First-principles data

formula, space group, case, method, remark, result, measured
MgSnTe2, R-3m, -, DFT (PBEsol), -, electronic density of states near the Fermi level (within about 0.2 eV) 0.057 states/eV per atom; Hill shear modulus 24.57 GPa; Young's modulus E in the Hill approximation 62.92 GPa; stiffness matrix element C11 79.14 GPa; stiffness matrix element C12 28.12 GPa; stiffness matrix element C13 36.36 GPa, -
Al5W, "R-3c, No. 167", -, HSE06 hybrid DFT, doubtful: it includes the strain energy of another functional's geometry, formation energy from the elements -0.17 eV per atom, -
Mg2NCl, P63/mmc, -, DFT (PBEsol), -, computed energy gap 2.36 eV, -
β-MnNi, -, -0.8% uniaxial strain along [110], DFT (PBEsol), without LO-TO splitting, maximum zone-center phonon frequency (no LO-TO splitting) 262 cm^-1, -
NaHSe, C2, on the lattice of NaHS, HSEsol, -, computed minimum direct band gap 3.624 eV, -
ZrTi2Te6, P-31m, -, r2SCAN+D3(BJ), -, electronic density of states near the Fermi level (within about 0.2 eV) 0.394 states/eV per atom, -
CsRb5Au4I2, C2, -, HSE06 hybrid DFT, -, avg. distance from Cs to its 6 NNs 3.734 Å; avg. distance from Rb to its 6 NNs 3.643 Å, -
MnV2O4, Fd-3m, -, DFT (PBEsol), not the ground state, electronic density of states near the Fermi level (within about 0.4 eV) 0.807 states/eV per atom; spin polarisation in the vicinity of the Fermi level 66.33 %; maximum site-projected spin moment 3.939 μ_B, "ordered moment = 4.2 μB (for Mn, roughly, at 5 K, by neutron diffraction, on a powder)"